MgW₂O₆ (P3̄1m) was studied in PET-OMAD-S (machine-learned potential), where its volume equals 11 Å³ per atom.

Within OFR2, ZrNH (P4₂/mmc) is found to have a volume of 10 Å³ per atom.

Ca₂Pb (Pnma) was studied in DFT-r2SCAN (remark: doubtful: two programs disagree under PBEsol), where its volume equals 33 Å³ per atom.

Within PET-MAD-S 1.6 (machine-learned potential), WGeO4 (Pnna) (+2% biaxial strain in the (001) plane) is found to have a volume of 13 Å³ per atom.

Within DFT-PBEsol, Mn₄Co₈ZnIn₃ (Pm3̄m) ((110) in-plane biaxial strain of -1%) is found to have a volume of 12 Å³ per atom.

HfPdCuIn (F4̄3m) was studied in DFT-PBEsol, where its volume equals 16 Å³ per atom.

A15 V₃Pt ((001) in-plane biaxial strain of -2%) was studied in MEAM (force field), where its volume equals 14 Å³ per atom. Measurements on unstrained V3Pt (Pm-3n) find a volume of 13.89 Å³/atom (diffraction).

Ir₂Ni₂Cu₂AlGa₅ (I4mm) (under 4 GPa pressure) was studied in DFT-PBEsol, where its volume equals 13 Å³ per atom.